Simulation summary

CrCo2Se4 [P-42m, #111] (using the Co2CrS4 cell parameters) was studied in vdW-DF-cx, where its DOS within ~0.2 eV of EF equals 0.914 states/eV per atom, its spin polarization near the Fermi level equals 29.55 % and its largest atomic spin magnetic moment equals 0.623 μB.
Al4N3Sb [P3m1, #156] (at 3 GPa) was studied in TM, where its DOS within ~0.2 eV of EF equals 0.158 states/eV per atom.
Nb2Pt [I4/mcm] (at 12 GPa) was studied in r2SCAN, where its DOS within ~0.2 eV of EF equals 0.865 states/eV per atom.
Cu3Te2 [P-3m1, #164] (using the Ag3Te2 cell parameters) was studied in LDA, where its DOS within ~0.2 eV of EF equals 0.509 states/eV per atom.
Within TPSS, BiNi2 [Fd-3m, #227] is found to have a DOS within ~0.2 eV of EF of 0.661 states/eV per atom, a spin polarization near the Fermi level of 3.85 % and a largest atomic spin magnetic moment of 0.382 μB.
Within r2SCAN+SOC, ordered Zr0.5Ti0.5CuSi2 [P4mm, #99] is found to have a DOS within ~0.2 eV of EF of 0.423 states/eV per atom.
InAu2Mg3 [P4/mmm, #123] was studied in rVV10, where its DOS within ~0.2 eV of EF equals 0.339 states/eV per atom.
Within HSE06, AlAgRu4Mo2 [R-3m, #166] (uniaxial strain ε = -3.6% along [0001]) is found to have a DOS within ~0.2 eV of EF of 0.133 states/eV per atom, an energy relative to the unstrained structure of 22.79 meV per atom and a uniaxial stress (tension positive) of -14.56 GPa.
Within r2SCAN+SOC, SnCoMg2 [P63/mmc, #194] is found to have a DOS within ~0.2 eV of EF of 0.556 states/eV per atom.
SnPt7 [Fm-3m, #225] was studied in HSE06, where its DOS within ~0.2 eV of EF equals 0.878 states/eV per atom.
ZnCuTiMg [F-43m, #216] (at 15 GPa) was studied in HSE06, where its DOS within ~0.2 eV of EF equals 0.383 states/eV per atom and its mean magnitude of the group velocity on the Fermi surface equals 5.829 10⁵ m/s.
Within r2SCAN, Pd3Al [Pm-3m, #221] is found to have a DOS within ~0.2 eV of EF of 0.732 states/eV per atom and a mean magnitude of the group velocity on the Fermi surface of 3.769 10⁵ m/s.
CuY4La [P4/mmm, #123] (using the LaY4Ag cell parameters) was studied in SG4, where its DOS within ~0.2 eV of EF equals 1.571 states/eV per atom.
Li [Im-3m] (-1.2% uniaxial strain along [001]) was studied in r2SCAN, where its DOS within ~0.2 eV of EF equals 0.438 states/eV per atom, its mean magnitude of the group velocity on the Fermi surface equals 9.303 10⁵ m/s, its Drude plasma energy ħω_p averaged over directions equals 6.959 eV, its intraband plasma energy for polarisation parallel to the basal plane equals 6.951 eV, its Drude plasma energy ħω_p along the c axis equals 6.973 eV and its direction-averaged resistivity scaling figure of merit (ρ0λ) equals 9.669 10⁻¹⁶ Ω m². In the lab, unstrained Li (Im-3m) shows a plasma energy of 6.4 eV (Drude fit to optical data).
Within LAK, Ti2Ag [I4/mmm] (-1.5% uniaxial strain along [001]) is found to have a DOS within ~0.2 eV of EF of 0.535 states/eV per atom and a mean magnitude of the group velocity on the Fermi surface of 3.959 10⁵ m/s.
Within PBEsol, Al2ZnB6 [P6/mmm, #191] (using the MgAl2B6 cell parameters) is found to have a DOS within ~0.2 eV of EF of 0.105 states/eV per atom.